Calculated properties

According to GGA-PBEsol, Y5RuAl4 (space group P4/mmm) (on the lattice of Sc5RuAl4) has an electronic density of states near the Fermi level (within about 0.2 eV) of 0.276 states/eV per atom.

At the HSE level, PdCo2FeN (space group P4/mmm) shows an average volume per atom of 12 A^3/atom.

At the PET-OMAD-S (machine-learned potential) level, AlAg2Na2 (space group Immm) shows an E_form of 0.0 eV/atom.

At the LDA level, B2 VRu (space group Pm-3m) (-1.5% biaxial strain in the (110) plane) shows an average volume per atom of 13 A^3/atom. In experiments on unstrained VRu (Pm-3m), the volume is 13.37 Å³/atom (diffraction).

According to MACE-MPA-0 (machine-learned potential), AgCo2Ru (space group P3m1) (remark: without LO-TO splitting) has a highest optical phonon frequency at Γ of 217 cm⁻¹.

At the GFN1-xTB (tight binding) level, ordered AlP0.8Sb0.2 (space group I-4) shows an elastic stiffness constant C44 of 44.43 GPa, a Poisson's ratio νH in the Hill approximation of 0.287, an empirically estimated Vickers hardness of 5.122 GPa, a longitudinal sound velocity vl (polycrystalline) of 6.268 km s⁻¹, a transverse elastic wave velocity in the polycrystal of 3.425 km s⁻¹ and a Debye characteristic temperature from elastic data of 406.7 K.

At the r²SCAN level, Pb4CdS5 (space group I4) shows an average electron effective mass of 0.23 m_e.

According to r²SCAN+D3(BJ), ordered BeTe0.75Se0.25 (space group Amm2) has an average volume per atom of 22 A^3/atom.

According to HSE, AgCuSn (space group I4mm) has an average volume per atom of 18 A^3/atom.

At the HSE level, ordered LaLuS2Te0.5Se0.5 (space group C2) shows a density of 5.172 g cm⁻³, an average nearest-neighbor distance ⟨dNN⟩ of 2.764 Å, a lattice parameter along the a axis of 6.840 Å, a b lattice parameter of 13.60 Å, a cell length c of 6.841 Å and a conventional unit-cell parameter β of 103.8 degrees.

According to HSE, Cd4SSe3 (space group Pmmm) (remark: doubtful) has a computed band gap Eg of 0.5 eV.

At the optB88-vdW level, ordered Hf0.5Ti0.5SeTe (space group P-3m1) (+1.5% [11-20] uniaxial strain) shows an average volume per atom of 27 A^3/atom.

At the HSE level, GaSe (space group Fm-3m) shows an E_form of -0.4 eV/atom. Measurements on GaSe (phase not stated) find a formation enthalpy of -161.2 kJ/mol.

According to GGA-PBEsol, CdHg2S2Se (space group Cmc21) has a lowest optical-branch frequency at the BZ center (negative for an imaginary mode) of 25.23 cm⁻¹.

According to r²SCAN+SOC, ZnZr3 (space group P63/mmc) (on the lattice of MgZr3) (remark: doubtful: the average over energy may be far from the value at the Fermi level itself, and can even change the other way) has an electronic density of states near the Fermi level (within about 0.2 eV) of 1.302 states/eV per atom.

According to GGA-PBEsol, HfGeSe (space group P4/nmm) (remark: without LO-TO splitting) has a highest optical phonon frequency at Γ of 220 cm⁻¹.

At the r²SCAN level, AuIn3Sb4 (space group I-42m) shows an average volume per atom of 34 A^3/atom.

According to GGA-PBEsol, In2HgCu2Se3S2 (space group Cm) has a GH of 21.63 GPa, a polycrystalline Young's modulus (Hill) of 58.37 GPa, a maximum phonon frequency at Γ (simulation cell) of 312.3 cm⁻¹, a ΔH_mix relative to Cu2HgIn2S5 (Cm) and Cu2HgIn2Se5 (Cm) of 0.187 meV/atom, a Poisson's ratio νH in the Hill approximation of 0.349 and a longitudinal sound velocity vl (polycrystalline) of 3.922 km s⁻¹.

At the r²SCAN level, AgSnSb2 (space group Cmmm) shows an E_form of 0.1 eV/atom.

According to GGA-PBEsol, HgAg2GeTeS3 (space group Cm) has an E_form of -0.2 eV/atom.

According to GGA-PBEsol, NaYO2 (space group C2/m) (remark: doubtful: it relaxed to a cell whose proportions differ from the given one's by over 8%) has a computed Eg^dir of 4.376 eV.

According to GGA-PBEsol, chalcopyrite NaPN2 (space group I-42d) has a computed Eg^dir of 4.800 eV.

At the r²SCANh level, CaHgBr2 (space group R-3m) shows a computed band gap Eg of 4.1 eV.

At the PET-OMAD-S (machine-learned potential) level, ordered MoGe0.5Si1.5 (space group P4/mmm) shows an elastic stiffness constant C44 of 151.1 GPa, a Poisson's ratio νH in the Hill approximation of 0.193, a longitudinal sound velocity vl (polycrystalline) of 7.478 km s⁻¹, a transverse elastic wave velocity in the polycrystal of 4.614 km s⁻¹ and a Debye characteristic temperature from elastic data of 634.1 K.

At the HSE level, W2TaZrSi2 (space group Fmm2) shows an E_form of -0.4 eV/atom.

At the PET-OMat-S+D3(BJ) (machine-learned potential) level, Cd2Cl3Br (space group Pmm2) shows a lowest optical-branch frequency at the BZ center (negative for an imaginary mode) of 37.79 cm⁻¹.

At the HSE level, YGaO3 (space group R32) shows an average electron effective mass of 0.37 m_e.

At the HSE level, rock-salt ScSe ((001)-plane biaxial strain: +1%) shows a computed band gap Eg of 0.0 eV.

According to AK13, Rb2BaMgSb2 (space group P-4m2) has a mean high-frequency relative permittivity of 5.572 and a long-wavelength index of refraction (isotropic average) of 2.361.

At the PET-OMat-S (machine-learned potential) level, HgRb2GeSe4 (space group I-42m) shows a lowest optical-branch frequency at the BZ center (negative for an imaginary mode) of 35.57 cm⁻¹.

According to rMS-RPBEl, Ni2Au4Ti2B (space group I4/mmm) has a net magnetic moment μ of 0.4 Bohr magnetons per atom.

According to r²SCAN, ordered In1.5Al0.5S3 (space group R3) has an average electron effective mass of 0.13 m_e.